{"formula": "rock-salt HfC", "xc": "optB86b-vdW", "bulk modulus [GPa]": 249, "lab value": "bulk modulus 241 GPa (298 K)"}
{"formula": "Ru", "xc": "MS2", "bulk modulus [GPa]": 351, "lab value": "bulk modulus 321 GPa (hexagonal)"}
{"formula": "hydroxyl topaz (Al2SiO4(OH)2)", "sg": "Pnma, orthorhombic", "xc": "B3LYP", "bulk modulus [GPa]": 155}
{"formula": "fcc Ca", "sg": "Fm-3m, cubic", "xc": "OFR2", "bulk modulus [GPa]": 19, "lab value": "bulk modulus 17.2 GPa"}
{"formula": "Cr2GeC MAX phase", "sg": "P63/mmc, hexagonal", "xc": "r2SCAN", "bulk modulus [GPa]": 93, "lab value": "bulk modulus 169 GPa (anvil cell compression)"}
{"formula": "Nb2SnC MAX phase", "xc": "LDA", "bulk modulus [GPa]": 187, "lab value": "bulk modulus 180 GPa (211 MAX phase, hexagonal, powder, 300 K, high-pressure synchrotron XRD in DAC)"}
{"formula": "NaBrO3", "sg": "P213", "xc": "r2SCAN", "bulk modulus [GPa]": 33, "lab value": "bulk modulus 29.96 GPa (cubic, single crystal, 298 K, Hill average of single-crystal constants, adiabatic, ultrasonic pulse)"}
{"formula": "calcite CaCO3", "sg": "R-3c, rhombohedral", "xc": "vdW-DF-cx", "bulk modulus [GPa]": 79, "lab value": "bulk modulus 73.3 GPa (calcite, 298 K, adiabatic, isotropic average)"}
{"formula": "B1 LiCl", "xc": "LDA", "bulk modulus [GPa]": 41, "lab value": "bulk modulus 29.8 GPa (rocksalt, 298 K, isothermal, from compiled compressibilities)"}
{"formula": "GdAl2", "sg": "Fd-3m", "xc": "BEEF-vdW", "bulk modulus [GPa]": 78, "lab value": "bulk modulus 80 GPa"}
{"formula": "Cs2AgBiCl6 double perovskite", "sg": "Fm-3m, cubic", "xc": "AM05", "bulk modulus [GPa]": 25}
{"formula": "BGO (Bi4Ge3O12)", "xc": "r2SCAN", "bulk modulus [GPa]": 57}
{"formula": "Mo2BC", "sg": "Cmcm, orthorhombic", "xc": "r2SCAN0", "bulk modulus [GPa]": 367}
{"formula": "Nb4AlC3", "sg": "P63/mmc", "xc": "vdW-DF3-opt2", "bulk modulus [GPa]": 223}
{"formula": "rutile MgF2", "xc": "PET-OMAD, Reuss's bound at 300 K, on a structure that the potential relaxed and DFT didn't", "bulk modulus [GPa]": 90, "lab value": "bulk modulus 99.57 GPa (rutile, polycrystal, 298 K, isothermal, ultrasonic pulse)"}
{"formula": "rock-salt BaS", "xc": "MS2", "bulk modulus [GPa]": 45, "lab value": "bulk modulus 55.1 GPa (powder, isothermal, pressure derivative assumed 5.5, static compression)"}
{"formula": "spinel ZnCr2S4", "xc": "rVV10", "bulk modulus [GPa]": 88, "lab value": "bulk modulus 96 GPa (300 K, synchrotron powder XRD in a diamond anvil cell with helium)"}
{"formula": "α-AlO(OH)", "xc": "PBE", "bulk modulus [GPa]": 142, "lab value": "bulk modulus 145.3 GPa (ultrasonics by Haussühl)"}
{"formula": "Si", "xc": "vdW-DF3-opt2", "bulk modulus [GPa]": 91, "lab value": "bulk modulus 97.9 GPa (298 K, adiabatic, Voigt-Reuss-Hill average)"}
{"formula": "potassium lead chloride (KPb2Cl5)", "sg": "P21/c, monoclinic", "xc": "vdW-DF2", "bulk modulus [GPa]": 23}
{"formula": "magnesite (MgCO3)", "sg": "R-3c, rhombohedral", "xc": "r2SCAN+D3", "bulk modulus [GPa]": 120, "lab value": "bulk modulus 111 GPa (magnesite, single crystal, K0' = 4, high-pressure X-ray diffraction)"}
{"formula": "scheelite-type CaMoO4", "xc": "PBEsol, Reuss's bound at 300 K, on the crystal relaxed again in that", "bulk modulus [GPa]": 76, "lab value": "bulk modulus 81 GPa (powellite, single crystal, 298 K, adiabatic)"}
{"formula": "zirconium tungsten oxide (ZrW2O8)", "sg": "P213, cubic", "xc": "PBE0", "bulk modulus [GPa]": 101, "lab value": "bulk modulus 72.5 GPa (cubic)"}
{"formula": "alpha-BiFeO3", "xc": "HSE06", "bulk modulus [GPa]": 97, "lab value": "bulk modulus 100 GPa (powder, synchrotron XRD in a diamond anvil cell at room temperature)"}